When orthorhombic GaAl2N3 (gallium aluminum nitride) (Immm) (uniaxial [100] strain of +1.6%, laterally clamped) is calculated with PBEsol+D3(BJ), the calculated band gap Eg is 2.60 eV. As measured, GaAl2N3 (alloy, P63mc) has a band gap of 4.87 eV (film, optical transmittance and reflectance).
When AgScS2 (R3m) is calculated with PBEsol, the calculated Eg^dir is 1.812 eV.
We ran PET-OMAD-S (machine-learned potential) on trigonal HfZrNbN3 (hafnium zirconium niobium nitride) (P-3m1) (+2% uniaxial strain parallel to [11-20]) and found that its mean atomic volume is 11.3 A^3/atom.
We ran r2SCAN on defect chalcopyrite zinc gallium selenide (I-4) and found that its mean atomic volume is 24.2 A^3/atom.